1. Cs2NaScF6 (Fm-3m): rSCAN (remark: doubtful: it includes the strain energy of another functional's geometry) ΔEf -3.56 eV/atom
2. BiInO3 (R32): SevenNet-0 (machine-learned potential) ΔEf -1.38 eV/atom
3. Fe4TeSeO12 (Cmmm): PBEsol ΔEf -1.12 eV/atom
4. Pt2Se3Te (P3m1), two-dimensional structure, layer count 1: LDA ΔEf -0.24 eV/atom
5. NiClI (R3m): LDA ΔEf -0.52 eV/atom
6. In3GaTe2Se2 (C2): LDA (remark: doubtful: it includes the strain energy of another functional's geometry) ΔEf -0.29 eV/atom
7. HfTiO4 (P21/m): PBE ΔEf -3.23 eV/atom [expt.: HfTiO4 (orthorhombic alpha-PbO2 type, disordered, Pbcn): formation enthalpy = -3.513 eV/atom (powder, 298 K, oxide-melt solution calorimetry with tabulated oxide enthalpies)]
8. Hf2SnGeO8 (Immm): LDA ΔEf -2.97 eV/atom
9. ZrSn3Se8 (P-3m1), sheet, 1 layer: r2SCAN+D3(BJ) ΔEf -0.59 eV/atom
10. In6PAs5 (Pm): r²SCAN ΔEf -0.39 eV/atom
11. hexagonal La2O3 (P-3m1): PBE+D3(BJ) (remark: doubtful: it includes the strain energy of another functional's geometry) ΔEf -3.42 eV/atom [expt.: formation enthalpy = -1790 kJ/mol (298 K, thermochemical tables)]
12. ScAlO3 (R3c): revPBE ΔEf -3.03 eV/atom
13. AlSb: SevenNet-0 (machine-learned potential) ΔEf -0.19 eV/atom [expt.: formation enthalpy = -50.4 kJ/mol (298 K)]
14. Y2CdP2Br2 (R3m): SCAN (remark: doubtful: it includes the strain energy of another functional's geometry) ΔEf -1.38 eV/atom
15. wurtzite CdO: MACE-MPA-0+D3(BJ) (machine-learned potential) ΔEf -1.15 eV/atom [expt.: CdO (cubic, Fm-3m): formation enthalpy = -254.6 kJ/mol (293 K)]
16. TaNb3S8 (Cmmm): PET-MAD-S 1.6 (machine-learned potential) ΔEf -1.07 eV/atom
17. FeCoSi2 (P21): r²SCAN (remark: doubtful: it includes the strain energy of another functional's geometry) ΔEf -0.41 eV/atom
18. TiFeSb4 (I422): WC (remark: doubtful: it includes the strain energy of another functional's geometry) ΔEf -0.11 eV/atom
19. LiGaCl4 (C2/m), sheet, 1 layer: PET-OMAD-S+D3(BJ) (machine-learned potential) ΔEf -1.40 eV/atom
20. TiMoN2 (P3m1): PBE ΔEf -0.96 eV/atom
21. PdSe (P42/m): r²SCAN (remark: doubtful: it includes the strain energy of another functional's geometry) ΔEf -0.39 eV/atom
22. TaNbC2 (R-3m): PBEsol ΔEf -0.66 eV/atom
23. Nb5C2N3 (P-6m2): MACE-MPA-0 (machine-learned potential) ΔEf -0.69 eV/atom
24. NaSn2 (C2/m): r²SCAN (remark: doubtful: it includes the strain energy of another functional's geometry) ΔEf -0.18 eV/atom [expt.: formation enthalpy = -62.75 kJ/mol, or -0.2168 eV/atom (298 K, acid solution calorimetry)]
25. Si3C2Ge (C2): r²SCAN (remark: doubtful: it includes the strain energy of another functional's geometry) ΔEf 0.09 eV/atom
26. AuCuSn8 (C222): MACE-MPA-0 (machine-learned potential) ΔEf -0.02 eV/atom
27. Mg2Al3InS8 (R-3m): LDA (remark: doubtful: it includes the strain energy of another functional's geometry) ΔEf -1.23 eV/atom
28. lautite (CuAsS) (Pnma): LDA (remark: doubtful: it includes the strain energy of another functional's geometry) ΔEf -0.23 eV/atom [expt.: formation enthalpy = -64.11 kJ/mol (298 K, EMF with Cu+ solid electrolyte)]
29. W2Mo2S5Se3 (Cm), two-dimensional structure, layer count 1: PBE+D3(BJ) ΔEf -0.74 eV/atom
30. Sn3Si (I-42d): PBEsol ΔEf 0.12 eV/atom
31. GaBP2 (P3m1): PBEsol ΔEf -0.15 eV/atom
32. TaSn2S3Se3 (Cm), sheet, 1 layer: PBE+D3(BJ) ΔEf -0.49 eV/atom